DFT results

RhSi (P-62m) by r2SCAN → atomic volume 15.3 Å³ per atom; vs expt.: RhSi (P21/c): volume = 13.04 Å³/atom (diffraction)
MgHgPO4 (P-1) by r2SCAN → mass density 5.55 g/cm³, E$_{compound}$ − E$_{competing}$ phases 22 meV per atom, cohesion energy 4.66 eV atom⁻¹